Computed values

crystal, symmetry, case, method, calculated electronic band gap [eV], measured
Mg3RhGa2, Immm, -2% uniaxial deformation along [100], r2SCAN+SOC, 0.0, -
YCu2GeP, I4mm, -, HSE12s, 0.0, -
Heusler HfPd2Sn, Fm-3m, -, r2SCAN-L, 0.0, -
wurtzite GaP, P63mc, -, DD-RSH-CAM, 2.2, "GaP (P63mc): band gap 2.19 eV (nanostructure, film, 10 K, photoluminescence excitation)"